DFT results

[PBE0] Na₂Ga₂GeS₆ [Fdd2, #43]: a-axis lattice constant = 12.560 Å, lattice constant b = 22.744 Å, lattice parameter c = 7.412 Å; vs experiment: a = 12.405, b = 22.73, c = 7.274 Å (single crystal, 293 K, single-crystal X-ray diffraction, on the paper's own axes)
[PBE] cobalt phosphorus trisulfide [C2/m, #12]: a-axis lattice constant = 5.784 Å, lattice constant b = 10.010 Å, lattice parameter c = 7.501 Å, ∠(a, c) = 106.64 °; vs experiment: a = 5.901 Å (on the paper's own axes)
[PBE+D3] Na2SO3 [P-3]: a-axis lattice constant = 5.470 Å, lattice parameter c = 6.048 Å; vs experiment: a = 5.459, c = 6.179 Å (single crystal, X-ray diffraction)
[MS2] B2 RuAl [Pm-3m]: a-axis lattice constant = 2.979 Å; vs experiment: a = 2.992 Å (quoted from Fleischer et al.)
[SCAN] chalcopyrite copper aluminum disulfide: a-axis lattice constant = 5.279 Å, lattice parameter c = 10.470 Å; vs experiment: a = 5.323 Å
[vdW-DF3-opt2] strontium hexaboride [Pm-3m, #221]: a-axis lattice constant = 4.176 Å; vs experiment: a = 4.199 Å (cubic)
[PBEsol] lithium trihydrogen selenite [Pc, #7]: a-axis lattice constant = 5.458 Å, lattice constant b = 7.904 Å, lattice parameter c = 6.993 Å, ∠(a, c) = 122.42 °
[r2SCAN0] Co₃Al₂Si₃O₁₂ [Ia-3d, #230]: a-axis lattice constant = 11.382 Å; vs experiment: a = 11.459 Å (diffraction)
[SCAN] Zn2SiO4 [R-3]: a-axis lattice constant = 13.921 Å, lattice parameter c = 9.270 Å; vs experiment: a = 13.96, c = 9.34 Å (willemite)
[BLYP] NaSc(SeO₃)₂ [Pnma, #62]: a-axis lattice constant = 13.282 Å, lattice constant b = 5.613 Å, lattice parameter c = 8.412 Å; vs experiment: a = 12.807, b = 5.465, c = 8.141 Å (298 K, diffraction, on the paper's own axes)
[BEEF-vdW] chalcopyrite lithium indium telluride: a-axis lattice constant = 6.572 Å, lattice parameter c = 12.933 Å; vs experiment: a = 6.398, c = 12.46 Å
[PBEsol] MgCu2-type ScNi₂: a-axis lattice constant = 6.814 Å; vs experiment: a = 6.926 Å (C15 Cu2Mg type)
[revTPSS] Cu4O3 [I41/amd]: a-axis lattice constant = 5.793 Å, lattice parameter c = 9.900 Å; vs experiment: a = 5.837, c = 9.932 Å (diffraction)
[PBE+D3] nickel monoboride [Cmcm, #63]: a-axis lattice constant = 2.909 Å, lattice constant b = 7.311 Å, lattice parameter c = 2.956 Å; vs experiment: a = 2.93 Å (oC8, on the paper's own axes)
[HSE06] osmium sesquisilicide [Pbcn, #60]: a-axis lattice constant = 11.129 Å, lattice constant b = 8.937 Å, lattice parameter c = 5.569 Å; vs experiment: a = 11.094, b = 8.927, c = 5.551 Å (diffraction, on the paper's own axes)
[r2SCAN0] L21 Mn₂VGa: a-axis lattice constant = 6.252 Å; vs experiment: a = 5.914 Å (polycrystal, powder XRD)
[PBE] B1 cesium hydride: a-axis lattice constant = 6.433 Å; vs experiment: a = 6.38 Å (NaCl type (B1))
[PBEsol] A15 Nb₃Au: a-axis lattice constant = 5.175 Å; vs experiment: a = 5.203 Å (A15, arc-melted, annealed in vacuum 1 week at 1400 C)
[MS2] cubic dysprosia: a-axis lattice constant = 10.542 Å; vs experiment: a = 10.667 Å (cubic C-type (bixbyite))
[rVV10] lanthanum rhodate [Pnma, #62]: a-axis lattice constant = 5.886 Å, lattice constant b = 7.979 Å, lattice parameter c = 5.561 Å; vs experiment: a = 3.94 Å (perovskite, only a listed, on the paper's own axes)
[r2SCAN-L] tetragonal tungsten disilicide [I4/mmm, #139]: a-axis lattice constant = 3.221 Å, lattice parameter c = 7.819 Å; vs experiment: a = 3.212, c = 7.88 Å (tetragonal)
[revPBE] bismuth oxyiodate [Pca2₁, #29]: a-axis lattice constant = 5.863 Å, lattice constant b = 11.578 Å, lattice parameter c = 5.927 Å; vs experiment: a = 5.658, b = 11.039, c = 5.748 Å (296 K, diffraction, on the paper's own axes)
[rev-vdW-DF2] cadmium chloride [R-3m, #166]: a-axis lattice constant = 3.852 Å, lattice parameter c = 17.533 Å; vs experiment: a = 3.846, c = 17.479 Å
[vdW-DF-cx] theta-copper dialuminide: a-axis lattice constant = 6.046 Å, lattice parameter c = 4.801 Å; vs experiment: a = 6.067, c = 4.877 Å (θ)
[revTPSS] Fe2BP3O12 [P63/m]: a-axis lattice constant = 8.096 Å, lattice parameter c = 7.482 Å; vs experiment: a = 8.035, c = 7.416 Å (293 K, diffraction)
[revPBE+D3] stannite-type copper cobalt tin sulfide (remark: D3 may have made this false): a-axis lattice constant = 5.317 Å, lattice parameter c = 10.507 Å; vs experiment: a = 5.396, c = 10.789 Å (diffraction)
[PBE+D3] Pb2MnO4 [P-421c]: a-axis lattice constant = 12.845 Å, lattice parameter c = 5.161 Å; vs experiment: a = 12.773, c = 5.142 Å (diffraction)
[RPBE] MoOCl2 [C2/m] (remark: it relaxed far from the starting structure): a-axis lattice constant = 16.948 Å, lattice constant b = 3.801 Å, lattice parameter c = 6.646 Å, ∠(a, c) = 111.66 °; vs experiment: a = 12.721, b = 3.755, c = 6.524 Å (monoclinic NbOCl2-type layered, on the paper's own axes)
[r2SCAN+D3] skutterudite rhodium triarsenide: a-axis lattice constant = 8.458 Å; vs experiment: a = 8.443 Å (skutterudite, 298 K)
[r2SCAN+D4] wurtzite zinc oxide [P6₃mc, #186]: a-axis lattice constant = 3.227 Å, lattice parameter c = 5.193 Å; vs experiment: a = 3.25 Å (wurtzite, bulk)
[PBE+D3] zinc-blende CdSe [F-43m]: a-axis lattice constant = 6.111 Å; vs experiment: a = 6.05 Å (β (cubic))
[revPBE+D3] cubic tricobalt tetroxide (remark: D3 may have made this false): a-axis lattice constant = 8.067 Å; vs experiment: a = 8.065 Å (diffraction)